Calculated properties

compound & space group & system & functional & remark & result & experiment \\
\hline
ordered Mg$_{0.5}$Zn$_{0.5}$O & Cm & -0.75% equibiaxial strain in (001) & rigid-ion Morse (force field) & - & volume per atom 12 Å³ per atom & - \\
ScGe$_{2}$SbTe$_{5}$ & P3m1 & +1% equibiaxial strain in (0001) & PBEsol0 & - & theoretical smallest direct gap 1.262 eV & - \\
rutile VO$_{2}$ & P4$_{2}$/mnm & - & HSEsol & - & largest atomic spin magnetic moment 0.838 μ_B & - \\
tungsten sulfide WS$_{2}$ & P6$_{3}$/mmc & +1% equibiaxial strain in (0001) & GW (G0W0@LDA) & - & theoretical band-gap energy 1.2 eV & unstrained WS2 (2H, P63/mmc): band gap 1.35 eV (single crystal, 300 K, indirect, optical absorption) \\
half-Heusler PdScSb & F$\bar{4}$3m & +2.25% equibiaxial strain in (110) & PBEsol & - & E$_{strain}$ 11.86 meV atom⁻¹; mean biaxial stress (tension positive) 4.001 GPa & - \\
magnesium manganese zinc oxide Mg$_{3}$MnZn$_{2}$O$_{6}$ & P3m1 & P3m1 configuration, 12% heteroatomic pairs & PBE & doubtful: it includes the strain energy of another functional's geometry & configurational energy relative to the ordered P3m1 structure containing 25% unlike pairs -0.260 meV atom⁻¹ & - \\
Ge$_{2}$TiO$_{6}$ & I4/mmm & - & PBEsol & - & formation enthalpy -1.7 eV atom⁻¹ & - \\
rutile SnO$_{2}$ & P4$_{2}$/mnm & +2.4% equibiaxial strain in (110) & PBE & - & lowest q = 0 optical phonon frequency ν$_{opt}$ (minus sign if imaginary) 123.8 1/cm & - \\
ordered Si$_{2.25}$Ge$_{0.75}$N$_{4}$ & P1 & (100) biaxial strain, ε$_{∥}$ = -1.5%, ε$_{⊥}$ = 0 & HSE06@PBE & - & theoretical smallest direct gap 5.691 eV & - \\
NbSi$_{5}$C$_{6}$ & P3m1 & - & PBE & - & mass per unit volume 3.796 g/cm3; nearest-neighbor distance averaged over all atoms 1.917 Å; unit cell dimension a 3.131 Å; unit-cell edge length c 15.74 Å; avg. NN distance at the Nb site (4 neighbors) 2.080 Å & - \\
ordered GeS$_{0.5}$Se$_{0.5}$ & P2$_{1}$/m & (001) biaxial strain, ε$_{∥}$ = +3.6%, ε$_{⊥}$ = 0 & rev-vdW-DF2 & - & electron effective mass m* 0.29 m_e & - \\
ordered ScTaAl$_{1.5}$Ga$_{0.5}$Si$_{2}$ & C2 & - & PET-OMat-S (machine-learned potential) & - & volume per atom 17 Å³ per atom & - \\
strontium oxide SrO$_{2}$ & I4/mmm & keeping the SrN$_{2}$ lattice & PET-OMAD-S (machine-learned potential) & without LO-TO splitting & maximum zone-center phonon frequency (no LO-TO splitting) 979 1/cm & unstrained SrO2 (I4/mmm): highest zone-centre phonon 865 cm⁻¹ (powder, Raman) \\
ordered CsBr$_{0.75}$Cl$_{0.25}$ & Im$\bar{3}$m & - & PBEsol & - & unit cell dimension a 8.407 Å; mass per unit volume 4.509 g/cm3; nearest-neighbor distance averaged over all atoms 3.640 Å & - \\
scandium gallium nitride Sc$_{2}$GaN$_{3}$ & Immm & - & PBE & - & static dielectric constant κ 111 & - \\
AlB2 & P6/mmm & -1.5% biaxial strain in the (0001) plane & PBEsol & - & unit cell dimension a 2.956 Å; unit-cell edge length c 3.256 Å; mass per unit volume 3.275 g/cm3; nearest-neighbor distance averaged over all atoms 1.924 Å; minimum first-shell coordination distance d$_{min}$ of Al 2.359 Å; longest center-to-vertex distance in the Al coordination polyhedron 2.359 Å & unstrained AlB2 (P6/mmm): density 3.19 g/cm³ (298 K); unstrained AlB2 (hexagonal, P6/mmm): a = 3.005 Å \\
ordered Ge$_{0.25}$Si$_{0.75}$ & R3m & - & PET-OMAD-S (machine-learned potential) & without LO-TO splitting & maximum zone-center phonon frequency (no LO-TO splitting) 488 1/cm & Ge0.25Si0.75 (diamond-type random alloy, Fd-3m): highest zone-centre phonon 502 cm⁻¹ (film, 300 K, Raman scattering) \\
IrAl$_{3}$ intermetallic & R$\bar{3}$m & uniaxially strained by -0.8% along [1$\bar{1}$00] & vdW-DF-cx & - & volume per atom 15 Å³ per atom & - \\
ordered Si$_{0.5}$Sn$_{0.5}$ & Pmma & - & PET-OMAD-S (machine-learned potential) & - & volume per atom 27 Å³ per atom & - \\
Ge2ZrTiO6 & Pmm2 & at 12 GPa & PBEsol & - & unit cell dimension a 3.760 Å; b-axis length 7.472 Å; unit-cell edge length c 4.192 Å; mass per unit volume 5.363 g/cm3; nearest-neighbor distance averaged over all atoms 1.924 Å; minimum first-shell coordination distance d$_{min}$ of Ti 1.719 Å & - \\
cubic Laves phase LaAl2 & Fd-3m & at 6 GPa & r²SCAN & - & average DOS within approximately ±0.2 eV of the Fermi level 0.527 states/eV per atom & - \\
MoCoNi$_{2}$ intermetallic & F$\bar{4}$3m & - & PBEsol & - & average DOS within approximately ±0.2 eV of the Fermi level 1.140 states/eV per atom; mean carrier speed at the Fermi energy 1.877 10⁵ m/s; DOS spin polarization near E$_{F}$ 14.86 %; largest atomic spin magnetic moment 0.425 μ_B & - \\
H$_{2}$CdGeO$_{4}$ & Pm & -0.5% equibiaxial strain in (001) & PBEsol & - & unit cell dimension a 4.554 Å; b-axis length 3.018 Å; unit-cell edge length c 5.165 Å; mass per unit volume 5.878 g/cm3; nearest-neighbor distance averaged over all atoms 1.398 Å; longest center-to-vertex distance in the Cd coordination polyhedron 2.784 Å & - \\
lithium iron phosphide LiFe$_{6}$P$_{4}$ & P$\bar{6}$m2 & - & r²SCAN & - & magnetization M 1.0 Bohr magnetons per atom & - \\
ordered W$_{0.5}$Mo$_{0.5}$O$_{3}$ & P4/n & uniaxially strained by -0.75% along [100] & PBE & - & volume per atom 14 Å³ per atom & - \\
ordered BaZr$_{0.5}$Ti$_{0.5}$O$_{3}$ & P4/mmm & - & SevenNet-0 (machine-learned potential) & - & lowest q = 0 optical phonon frequency ν$_{opt}$ (minus sign if imaginary) -329.9 1/cm & - \\
Na4Zn4AsP3 & P-43m & - & PBE & - & formation enthalpy -0.3 eV atom⁻¹ & - \\
bismuth iron oxide BiFeO$_{3}$ & R3c & +2% equibiaxial strain in (10$\bar{1}$0) & WC & - & theoretical band-gap energy 0.0 eV & - \\
ordered Cd$_{0.75}$Zn$_{0.25}$Se & P2$_{1}$ & uniaxially strained by +1.5% along [001] & Stillinger-Weber (force field) & - & E$_{strain}$ 1.477 meV atom⁻¹; σ (uniaxial, tension positive) 1.213 GPa & - \\
PdPt5 & P-6m2 & - & PBE & - & mass per unit volume 19.12 g/cm3; nearest-neighbor distance averaged over all atoms 2.761 Å; unit cell dimension a 2.761 Å; unit-cell edge length c 14.24 Å; avg. NN distance at the Pt site (12 neighbors) 2.812 Å & - \\
Ba2CuWO6 & I4/mmm & - & PBEsol & - & formation enthalpy -2.3 eV atom⁻¹ & - \\
scandium zinc indium carbide ScZnInC$_{2}$ & P$\bar{4}$m2 & - & PBEsol & - & volume per atom 15 Å³ per atom & - \\